First-principles data

## MgZn2O3 (Pmm2)
HSE results
calculated smallest direct gap: 3.079 eV
expt.: MgZn2O3 (alloy, P63mc): band gap 3.99 eV (film, optical transmission)

## trigonal ZnMg₅Se₂Te₄ (P3m1, No. 156)
r2SCAN+SOC results
calculated smallest direct gap: 1.805 eV